When Mg2GeO4 (spinel, Fd-3m) is measured, the optical gap is 5.1 eV (film, spectroscopic ellipsometry). PBEsol+D3(BJ) predicts that the point defect B_Ge in cubic Mg2GeO4 in Fd-3m (1 out of 8) has a computed widest band gap in the vicinity of the Fermi level of 3.088 eV and a computed HOMO-LUMO gap of 0.000 eV.
HSE06 predicts that O substituting for N (next to 5 Sc and 1 Y) in Y2Sc3In2N7 in I4mm (14.3% O) has a computed widest band gap in the vicinity of the Fermi level of 0.502 eV and a computed HOMO-LUMO gap of 0.000 eV.
HSE06 gives Ga substituting for Hg in HgZn3Se4 in P3m1 (1 in 4) a computed widest band gap in the vicinity of the Fermi level of 1.310 eV and a computed HOMO-LUMO gap of 0.000 eV.
PBEsol0 predicts that a neutral Sc vacancy (site 1 of 5) in Y3Sc5N8 in Pm (32-atom cell) (remark: doubtful: the moment doesn't fit the electron count, so bands are partly filled on this k-mesh) has a computed widest band gap in the vicinity of the Fermi level of 0.552 eV, a computed HOMO-LUMO gap of 0.000 eV, a net spin magnetisation per cell of 1.5 Bohr magnetons and a maximum local spin moment of 0.401 Bohr magnetons.
HISS gives 3R-CuAlO2 a computed widest band gap in the vicinity of the Fermi level of 4.478 eV and a computed HOMO-LUMO gap of 4.478 eV.
When ZnTiO3 (R-3) is measured, the band gap is 3.1 eV. AM05 predicts that triclinic ZnTiO3 in P-1 has a computed widest band gap in the vicinity of the Fermi level of 3.332 eV and a computed HOMO-LUMO gap of 3.332 eV.
HSE06 predicts that Sn substituting for Ge (site 2 of 2) in Ge2Si5 in I-4m2 (25% Sn) has a computed widest band gap in the vicinity of the Fermi level of 0.671 eV and a computed HOMO-LUMO gap of 0.671 eV.
LDA predicts that the point defect V_P⁰ (site 3 of 7) in monoclinic In3GaAl3P7 in Cm (42-atom supercell) (remark: doubtful) has a computed widest band gap in the vicinity of the Fermi level of 0.327 eV.
HSE06 gives the point defect V_Cd⁰ (site 1 of 2) in tetragonal Cd2SnGeAs4 in I-4 (32-atom supercell) a computed widest band gap in the vicinity of the Fermi level of 0.494 eV and a computed HOMO-LUMO gap of 0.000 eV.
DD-r²SCANH predicts that triclinic Mg7PTe8 in P1 (middle dopant–dopant configuration) has a computed widest band gap in the vicinity of the Fermi level of 2.057 eV and a computed HOMO-LUMO gap of 2.057 eV.
SCAN+rVV10 predicts that YInGeS4 in P21 has a computed widest band gap in the vicinity of the Fermi level of 1.563 eV and a computed HOMO-LUMO gap of 1.563 eV.
HSE06 gives MgAl2O4 spinel in Fd-3m a computed widest band gap in the vicinity of the Fermi level of 7.206 eV and a computed HOMO-LUMO gap of 7.206 eV.
DD-r²SCANH gives the point defect V_Nb⁰ (4-fold site) in monoclinic MgTiNb2O8 in C2 (24-atom supercell) a computed widest band gap in the vicinity of the Fermi level of 1.609 eV, a net spin magnetisation per cell of 5 Bohr magnetons and a maximum local spin moment of 1.112 Bohr magnetons.
HSE06 gives the point defect Na_K in orthorhombic K2CuSb in Cmcm (1 out of 16) a computed widest band gap in the vicinity of the Fermi level of 1.695 eV and a computed HOMO-LUMO gap of 1.695 eV.
In experiments on ScVO4 (I41/amd), the optical gap is 3.49 eV (77 K, lowest band of the luminescence excitation spectrum). HISS+SOC gives ScVO4 in Cmcm a computed widest band gap in the vicinity of the Fermi level of 5.566 eV and a computed HOMO-LUMO gap of 5.566 eV.
HSE06 gives orthorhombic SrO2 in Cmcm a computed widest band gap in the vicinity of the Fermi level of 4.444 eV and a computed HOMO-LUMO gap of 4.444 eV.